Computed values

AlN6Sc2Y3 in Cmmm
functional: HSE06
calculated density: 5.084 g/cm3
mean distance to the closest neighbouring atom: 2.250 Å
lattice parameter a: 4.682 Å
lattice parameter b: 14.01 Å
unit-cell edge length c: 4.658 Å
mean distance d_avg of the 6 nearest atoms from the Al site: 2.271 Å

O6PbRaW in P312
functional: r²SCAN
remark: doubtful
hole conductivity effective mass (directional harmonic mean): 2.192 m_0

In5P4Sb in Imm2
functional: MACE-MPA-0 (machine-learned potential)
minimum optical phonon frequency ω_min at the Γ point (imaginary modes negative): 42.70 cm⁻¹

PbSiAs2 in I-42d
functional: AM05
mean density of states in a window of roughly ±0.2 eV centred on E_F: 0.039 states/eV per atom

NiPSr in P-6m2, lattice fixed to that of SrPtP
functional: MACE-MPA-0 (machine-learned potential)
minimum optical phonon frequency ω_min at the Γ point (imaginary modes negative): 99.25 cm⁻¹

Cd2S3TeZn2 in R3m
functional: HSE06
calculated band gap: 0.52 eV

ZnAl2O4 spinel in Fd-3m, -2.25% uniaxial strain along [110]
functional: rigid-ion Morse (force field)
remark: without LO-TO splitting
highest Γ-point phonon frequency: 970 cm⁻¹
observed: unstrained ZnAl2O4 (Fd-3m): highest zone-centre phonon 758 cm⁻¹ (single crystal, Raman)

AgAuBaCa in F-43m
functional: HISS
mean density of states in a window of roughly ±0.2 eV centred on E_F: 0.628 states/eV per atom
average Fermi velocity: 5.779 10⁵ m/s
shear modulus (VRH average): 8.63 GPa
VRH Young's modulus: 23.69 GPa
stiffness matrix element C11: 51.37 GPa
stiffness matrix element C12: 20.78 GPa

Cd3HgS3Te in Pmm2
functional: r2SCANh
calculated band gap: 0.96 eV

H2HfSe in R3m
functional: vdW-DF-cx
shear modulus (VRH average): 77.85 GPa
VRH Young's modulus: 191.5 GPa
stiffness matrix element C11: 252.4 GPa
stiffness matrix element C12: 71.68 GPa
stiffness matrix element C13: 40.59 GPa

Cu2LaMg2 in I4/mmm
functional: HSE06
heat of formation: -0.15 eV atom⁻¹

Se5Sn7Te2 in R-3m, under +6.75% shear between [11-20] and [0001]
functional: r²SCAN
mean distance to the closest neighbouring atom: 2.956 Å
shortest Sn–neighbor distance in the first coordination shell: 2.912 Å
longest Sn–X distance (X = first-shell neighbor): 3.226 Å

FeGe3La in I4mm
functional: mBEEF
volume per atom: 18.2 Å^3/atom
observed: volume 19.01 Å³/atom (295 K, diffraction)

CdPbSe2SnTe in Imm2
functional: HSE06
remark: doubtful
calculated band gap: 0.40 eV

NiTa in P4/nmm
functional: r²SCAN
intrinsic resistivity at 300 K: 15.5 μΩ-cm

LiInS2 in I4/mcm
functional: optB88-vdW
electron effective mass m*: 0.27 m_0

I4Na2Pb in Cmmm, under biaxial strain of +1.2% in the (001) plane
functional: r²SCAN
volume per atom: 39.8 Å^3/atom

HfN4Ti2Zr in P3m1
functional: LDA
heat of formation: -2.06 eV atom⁻¹

OSe2VY in C2/m, under 5 GPa
functional: MACE-MPA-0 (machine-learned potential)
remark: without LO-TO splitting
highest Γ-point phonon frequency: 435 cm⁻¹

GaLi2 in Cmcm, ε_[010] = -2%, uniaxial
functional: HSE06
volume per atom: 15.2 Å^3/atom
observed: unstrained GaLi2 (Cmcm): volume 15.83 Å³/atom (diffraction)

NiMn in Pmmn
functional: PBEsol+DMFT
long-time d-shell moment in the paramagnet (maximum over sites): 1.216 μB
highest instantaneous on-site magnetic moment of the d electrons: 2.367 μB
mass enhancement factor: 2.281

Ba2BiO6Sc in R-3
functional: optPBE-vdW
remark: doubtful
hole conductivity effective mass (directional harmonic mean): 2.046 m_0

Cd2Mg2SSe2Te in Amm2
functional: PBEsol
heat of formation: -0.82 eV atom⁻¹

TiN in R3m
functional: MACE-MPA-0 (machine-learned potential)
total energy with respect to the NaCl-type structure: 140.9 meV/atom